Simulation summary

1. In6P3Sb2As in Cm, (010) surface, 19.5 Å film: DFT (PBEsol) E$_{vac}$ − E$_{CBM}$ 4.4 eV
2. MoW$_{2}$S$_{3}$Se$_{3}$, free-standing 2D crystal: BLYP (remark: doubtful) E$_{vac}$ − E$_{CBM}$ 4.3 eV
3. CuPt-ordered GaP$_{0.5}$As$_{0.5}$ (11-20) surface, 7.8 Å film: PBEsol+D3(BJ) E$_{vac}$ − E$_{CBM}$ 4.0 eV
4. HfPt2SSe5 in Cm, sheet, 2 layers: DFT-LDA (remark: doubtful: the cells may differ in a second way, such as a distortion that only some of them made, so their differences needn't come from the stated change) E$_{vac}$ − E$_{CBM}$ 5.0 eV
5. SnGe$_{2}$O$_{6}$ (001) surface in C2/c, 8.0 Å film: PBE+D3(BJ) E$_{vac}$ − E$_{CBM}$ 6.1 eV
6. Ga$_{2}$NAs (11-20) surface in R3m, 7.3 Å film: revPBE+D3(BJ) E$_{vac}$ − E$_{CBM}$ 4.3 eV
7. beta-InSe, free-standing 2D crystal, 2 layers: HSE06 hybrid DFT E$_{vac}$ − E$_{CBM}$ 4.3 eV; vs experiment: InSe (layered, R3m): electron affinity = 4.45 eV (few layers)
8. BN, sheet: DFT (PBEsol) E$_{vac}$ − E$_{CBM}$ 1.2 eV
9. ordered Hg$_{0.5}$Zn$_{0.5}$F$_{2}$, (100) surface slab, about 10 Å thick ({110} on the underlying tetragonal axes): HSE06@PBE E$_{vac}$ − E$_{CBM}$ 5.8 eV
10. HfZrO4 in P-421m, (001) surface, 19.3 Å film: r2SCAN meta-GGA E$_{vac}$ − E$_{CBM}$ 1.7 eV
11. ordered In$_{0.2}$Ga$_{0.8}$P (100) surface in Imm2, 7.9 Å film: DFT (PBE) E$_{vac}$ − E$_{CBM}$ 4.0 eV
12. 2H-SiC (10-10) surface, 8.0 Å film, hydrogen-capped: PBE0@PBE E$_{vac}$ − E$_{CBM}$ 1.3 eV
13. KSbO$_{3}$ (10-11) surface in R-3, 13.6 Å film: r2SCAN meta-GGA E$_{vac}$ − E$_{CBM}$ 1.8 eV
14. Al$_{4}$PAs$_{2}$Sb (11-20) surface in R3m, 6.1 Å film: DFT (PBE) E$_{vac}$ − E$_{CBM}$ 5.0 eV
15. As$_{4}$SO$_{2}$Se$_{3}$, free-standing 2D crystal: DFT-LDA (remark: doubtful) E$_{vac}$ − E$_{CBM}$ 4.8 eV
16. PaBr$_{4}$ (101) surface in I4$_{1}$/amd, 5.9 Å film: r2SCAN meta-GGA E$_{vac}$ − E$_{CBM}$ 4.8 eV